Q: What does r2SCAN+U+rVV10 give for Mn(OH)Cl (space group Pmn21)?
A: The E<sub>f</sub> is -1.6 eV atom⁻¹.

Q: What does r²SCAN give for CrSeCl (space group I41md)?
A: The calculated minimum direct band gap is 1.65 eV.

Q: What does r²SCAN give for He<sub>2</sub>NiMoF<sub>6</sub> (space group Fm-3m)?
A: The ρ<sub>calc</sub> is 3.73 g/cc and the cohesion energy is 3.55 eV atom⁻¹.

Q: What does r2SCAN+U+rVV10 give for MnCuCs<sub>2</sub>Cl<sub>6</sub> (space group C2/m)?
A: The ρ<sub>calc</sub> is 3.66 g/cc and the energy relative to competing phases is 6 meV/atom.

Task: estimate the r²SCAN result for MoLiO<sub>2</sub> (space group C2/m).
Answer: ρ<sub>calc</sub> 6.14 g/cc, energy relative to competing phases -9 meV/atom, cohesion energy 5.31 eV atom⁻¹ and Fermi-level density of states 0.11 per eV per atom

Task: estimate the r²SCAN result for Sc<sub>5</sub>Ge<sub>3</sub> (space group P6<sub>3</sub>/mcm).
Answer: ρ<sub>calc</sub> 4.57 g/cc, cohesion energy 4.89 eV atom⁻¹ and Fermi-level density of states 0.55 per eV per atom

Q: What does r2SCAN+rVV10 give for BiSeI (space group Pnma)?
A: The B<sub>0</sub> is 21 GPa.

Q: What does r²SCAN give for KOCN (space group Ima2)?
A: The net magnetization is 0.0 Bohr magnetons per atom.

Task: estimate the r2SCAN+D4 result for TeClF<sub>5</sub> (space group P1).
Answer: net magnetization 0.0 Bohr magnetons per atom

Q: What does r2SCAN+U give for VNaF<sub>3</sub> (space group R-3)?
A: The ρ<sub>calc</sub> is 3.37 g/cc and the energy relative to competing phases is 24 meV/atom.

Q: What does r²SCAN give for EuPdGa (space group Pnma)?
A: The E<sub>f</sub> is -0.8 eV atom⁻¹.

Q: What does PBE+U give for MnNiF<sub>6</sub> (space group R-3)?
A: The largest atomic magnetic moment is 2.62 μB, the μ<sub>0M</sub> is 0.58 T and the lowest energy among non-FM spin configurations, referenced to FM is 9 meV per magnetic atom.
As measured, it has a saturation moment per atom of 0.569 μB (LiSbF6 type, 4.2 K, magnetization vs 1/H).

Task: estimate the r2SCAN+rVV10 result for TaKN<sub>2</sub> (space group P2<sub>1</sub>2<sub>1</sub>2<sub>1</sub>).
Answer: mean atomic volume 18 Å3/atom

Q: What does r²SCAN give for Ho6Lu2N7 (space group Fm-3m) (remark: 4f levels left out)?
A: The calculated band gap is 0.0 eV.

Task: estimate the r2SCAN+U result for LaRbO<sub>2</sub> (space group R-3m).
Answer: ρ<sub>calc</sub> 5.38 g/cc and energy relative to competing phases -118 meV/atom

Q: What does r2SCAN+rVV10 give for ZrRb<sub>2</sub>I<sub>6</sub> (space group P-3m1)?
A: The mean atomic volume is 42 Å3/atom.

Q: What does r²SCAN give for LiBH4 (space group I-42m)?
A: The ρ<sub>calc</sub> is 0.79 g/cc and the cohesion energy is 3.20 eV atom⁻¹.
As measured, LiBH4 (Pnma) has a density of 0.666 g/cm³.

Task: estimate the r²SCAN result for Al<sub>3</sub>Fe<sub>5</sub>O<sub>12</sub> (space group Pc).
Answer: mean atomic volume 10 Å3/atom

Task: estimate the r2SCAN+rVV10 result for Mn4CBr4 (space group I-4).
Answer: mean atomic volume 24 Å3/atom

Task: estimate the r²SCAN result for Mn<sub>3</sub>Li<sub>2</sub>Te<sub>2</sub>O<sub>12</sub> (space group R-3).
Answer: net magnetization 0.0 Bohr magnetons per atom

Q: What does r²SCAN give for Mn<sub>3</sub>Zn<sub>2</sub>Si<sub>5</sub>N<sub>10</sub> (space group Cm)?
A: The E<sub>f</sub> is -0.9 eV atom⁻¹.

Q: What does r2SCAN+rVV10 give for CsAgCrTe2 (space group Cccm)?
A: The largest atomic magnetic moment is 3.58 μB, the μ<sub>0M</sub> is 0.00 T and the lowest energy among non-FM spin configurations, referenced to FM is -28 meV per magnetic atom.

Task: estimate the a fit to the RPA's screening (on r2SCAN's bands) result for InCuRb<sub>2</sub>Cl<sub>6</sub> (space group Fm-3m).
Answer: range-separation parameter 1.20 Å⁻¹

Task: estimate the r²SCAN result for AuLi<sub>2</sub>P (space group Cmcm).
Answer: ρ<sub>calc</sub> 6.01 g/cc, cohesion energy 3.13 eV atom⁻¹ and Fermi-level density of states 0.01 per eV per atom

Task: estimate the r²SCAN result for La<sub>2</sub>CN<sub>3</sub>Cl (space group Cmmm).
Answer: mean atomic volume 18 Å3/atom
Experiment gives it a volume of 18.23 Å³/atom (293 K, diffraction).

Task: estimate the r2SCAN+rVV10 result for LuCsTe<sub>2</sub> (space group P6<sub>3</sub>/mmc).
Answer: E<sub>f</sub> -1.6 eV atom⁻¹

Q: What does r²SCAN give for D019 PtCo<sub>3</sub>?
A: The mean atomic volume is 12 Å3/atom.

Q: What does GGA-PBE give for IrOsB (space group P2<sub>1</sub>3)?
A: The net magnetization is 0.0 Bohr magnetons per atom.

Task: estimate the r²SCAN result for BaCdC<sub>2</sub>O<sub>6</sub> (space group R-3).
Answer: ρ<sub>calc</sub> 4.42 g/cc, energy relative to competing phases 31 meV/atom and cohesion energy 5.49 eV atom⁻¹

Q: What does LDA give for tetragonal MnCuAs (space group P4/nmm) (compare: mixture)?
A: The LDA equilibrium volume is 12.73 Å3/atom, the LDA-calculated formation enthalpy ΔH<sub>f</sub> at 0 K is 0.038 eV atom⁻¹ and the maximum atomic moment m<sub>max</sub> within the LDA is 2.47 μB.

Task: estimate the r2SCAN+rVV10 result for NbSCl (space group P2<sub>1</sub>/m).
Answer: E<sub>f</sub> -1.4 eV atom⁻¹

Task: estimate the r²SCAN result for KLaFe2O6 (space group P4/mmm).
Answer: mean atomic volume 11 Å3/atom